Computed values

| Formula | Symmetry | Case | Functional | Remark | Result | expt. |
|---|---|---|---|---|---|---|
| Ba3SiO5 (tribarium silicate) | No. 140 | Se atom occupying an O lattice site (next to 1 Si), 1 in every 20 substituted | HISS | - | calculated max. energy gap near EF 5.626 eV; calculated energy separation between the highest filled and lowest empty states 5.626 eV | - |
| P2S7 | No. 2 | neutral P-site vacancy (site 1 of 2), supercell of 36 atoms | HSE06+D3 | - | calculated max. energy gap near EF 1.492 eV; calculated energy separation between the highest filled and lowest empty states 1.492 eV; net magnetic moment of the simulation cell (spin only) 1 μB; max. atomic spin moment ms 0.371 μB | - |
| Al2B3N5 | No. 44 | - | HISS | - | calculated max. energy gap near EF 5.246 eV; calculated energy separation between the highest filled and lowest empty states 5.246 eV | - |
| KNaPH | No. 156 | - | M08-SO | - | calculated max. energy gap near EF 2.981 eV; calculated energy separation between the highest filled and lowest empty states 2.981 eV | - |
| GeNO2 | No. 6 | Ga atom occupying a Ge lattice site (site 2 of 2), 1 in every 8 substituted | rVV10 | - | calculated max. energy gap near EF 2.926 eV; calculated energy separation between the highest filled and lowest empty states 0.000 eV | - |
| W3MoS2Se6 | P-6m2 | I substituting for S, 1 in 6 | HSE06+D3(BJ) | - | calculated max. energy gap near EF 0.829 eV; calculated energy separation between the highest filled and lowest empty states 0.000 eV | - |
| SrH12O6Cl2 | No. 150 | Te atom occupying a Cl lattice site, 1 in every 4 substituted | HISS | - | calculated max. energy gap near EF 2.740 eV; calculated energy separation between the highest filled and lowest empty states 2.125 eV; net magnetic moment of the simulation cell (spin only) 1 μB; max. atomic spin moment ms 0.422 μB | - |
| GeBi2Te4 | No. 166 | Ca atom occupying a Bi lattice site, dopant: Ca, 25% | HSE06 | - | calculated max. energy gap near EF 0.811 eV; calculated energy separation between the highest filled and lowest empty states 0.000 eV | undoped GeBi2Te4 (R-3m): band gap 0.18 eV |
| GdSeO3Cl | Pnma | F substituting for O (2-fold site), 1 in 12 | HSE06 | doubtful | calculated max. energy gap near EF 2.319 eV | - |
| Ca2SnS4 | No. 55 | - | HISS | - | calculated max. energy gap near EF 2.042 eV; calculated energy separation between the highest filled and lowest empty states 2.042 eV | Ca2SnS4 (orthorhombic): band gap 2.32 eV |
| CdZn2S2Te | No. 156 | neutral antisite Zn on the Cd sublattice, supercell of 24 atoms | DD-PBE0 | - | calculated max. energy gap near EF 1.241 eV; calculated energy separation between the highest filled and lowest empty states 1.241 eV | - |
| Cs4RhO4 | No. 87 | N atom occupying an O lattice site, 1 in every 16 substituted | HISS | not the ground state | calculated max. energy gap near EF 2.552 eV; calculated energy separation between the highest filled and lowest empty states 2.552 eV; net magnetic moment of the simulation cell (spin only) 9 μB; max. atomic spin moment ms 1.648 μB | - |
| K4H2ClBr | P2/m | neutral F interstitial, 32-atom cell | HSE06 | - | calculated max. energy gap near EF 3.008 eV; calculated energy separation between the highest filled and lowest empty states 1.099 eV; net magnetic moment of the simulation cell (spin only) 1 μB | - |
| zinc-blende AlAs | F-43m | Li substituting for Al, 1 in 16 | HSE06 | - | calculated max. energy gap near EF 1.895 eV; calculated energy separation between the highest filled and lowest empty states 0.000 eV | undoped AlAs (F-43m): band gap 2.16 eV (approximate) |
| Ge6SSe4Te | No. 156 | neutral antisite S on the Se sublattice (site 4 of 4), supercell of 36 atoms | LAK | - | calculated max. energy gap near EF 0.414 eV; calculated energy separation between the highest filled and lowest empty states 0.414 eV | - |
| Ga5AlN6 | No. 25 | - | HSE06 | - | calculated max. energy gap near EF 3.316 eV; calculated energy separation between the highest filled and lowest empty states 3.316 eV | - |
| chalcopyrite magnesium silicon diphosphide | - | Ti atom occupying a Mg lattice site, 1 in every 8 substituted | HSE06 | - | calculated max. energy gap near EF 1.036 eV; calculated energy separation between the highest filled and lowest empty states 1.036 eV; net magnetic moment of the simulation cell (spin only) 2 μB; max. atomic spin moment ms 1.466 μB | undoped MgSiP2 (chalcopyrite, I-42d): band gap 2.34 eV (UV-vis-NIR transmittance) |
| ordered Ga0.75Al0.25N | No. 121 | neutral antisite Ga on the Al sublattice, supercell of 32 atoms | DD-RSH-CAM | - | calculated max. energy gap near EF 3.993 eV; calculated energy separation between the highest filled and lowest empty states 3.993 eV | Ga0.75Al0.25N (alloy, P63mc): band gap 3.95 eV (film, 106 nm, 300 K, spectroscopic ellipsometry) |
| Zn6S3Se2Te | No. 156 | - | GW (G0W0 from PBEsol) | - | calculated max. energy gap near EF 1.044 eV; calculated energy separation between the highest filled and lowest empty states 1.044 eV | - |
| CdP2 | Pna21 | - | DD-PBE0 | - | calculated max. energy gap near EF 2.018 eV; calculated energy separation between the highest filled and lowest empty states 2.018 eV | CdP2 (P43212): band gap 2.02 eV (single crystal, 293 K) |
| Ti2HgCl4 | No. 2 | Br atom occupying a Cl lattice site (site 2 of 2), 1 in every 16 substituted | r2SCAN+D3(BJ) | - | calculated max. energy gap near EF 0.318 eV; calculated energy separation between the highest filled and lowest empty states 0.318 eV | - |
| NaRhSe2 | R-3m | - | ωB97X | - | calculated max. energy gap near EF 5.536 eV; calculated energy separation between the highest filled and lowest empty states 5.536 eV | - |
| PNO | No. 145 | As atom occupying a P lattice site, 1 in every 18 substituted | r2SCAN | doubtful: the cell isn't fully relaxed | calculated max. energy gap near EF 4.916 eV; calculated energy separation between the highest filled and lowest empty states 4.916 eV | - |
| ZnTa2N4 | No. 141 | Cu atom occupying a Zn lattice site, 1 in every 4 substituted | HSE06 | - | calculated max. energy gap near EF 0.311 eV; calculated energy separation between the highest filled and lowest empty states 0.000 eV; net magnetic moment of the simulation cell (spin only) 1 μB; max. atomic spin moment ms 0.456 μB | - |
| AgSbO3 (silver metaantimonate) | No. 12 | neutral O-site vacancy (site 2 of 2), supercell of 30 atoms | MN12-SX | - | calculated max. energy gap near EF 1.874 eV; calculated energy separation between the highest filled and lowest empty states 1.874 eV | AgSbO3 (R-3): optical gap 2.5 eV (at room temperature, by spectroscopic ellipsometry, on a pressed pellet) |
| ordered Cd0.5Zn0.5S0.125Se0.875 | No. 156 | - | LC-ωPBE | - | calculated max. energy gap near EF 6.287 eV; calculated energy separation between the highest filled and lowest empty states 6.287 eV | - |
| In2SiO5 | No. 2 | - | HSE06 | - | calculated max. energy gap near EF 4.109 eV; calculated energy separation between the highest filled and lowest empty states 4.109 eV | - |
| Cu2ZnSnS4 | Pmn21 | Cl substituting for S (site 3 of 3), 1 in 16 | r2SCAN+rVV10 | - | calculated max. energy gap near EF 0.659 eV; calculated energy separation between the highest filled and lowest empty states 0.124 eV | - |
| Pb3Sn2S3Se2 | No. 8 | - | TASK | doubtful: the cell's symmetry or starting geometry may have kept it from a lower structure | calculated max. energy gap near EF 0.836 eV; calculated energy separation between the highest filled and lowest empty states 0.836 eV | - |
| ordered Mg0.2Cd0.6Zn0.2Te | No. 8 | neutral antisite Zn on the Te sublattice (next to 3 Cd and 1 Zn), supercell of 30 atoms | SCAN | - | calculated max. energy gap near EF 0.629 eV; calculated energy separation between the highest filled and lowest empty states 0.000 eV | - |
| TlCuHfSe3 | No. 63 | Cd atom occupying a Tl lattice site, dopant: Cd, 25% | B3LYP | - | calculated max. energy gap near EF 0.452 eV; calculated energy separation between the highest filled and lowest empty states 0.000 eV | - |
| rhombohedral cadmium metastannate | - | Au atom occupying a Sn lattice site, 1 in every 8 substituted | HSE06 | doubtful | calculated max. energy gap near EF 1.688 eV | undoped CdSnO3 (ilmenite, R-3): band gap 3.07 eV |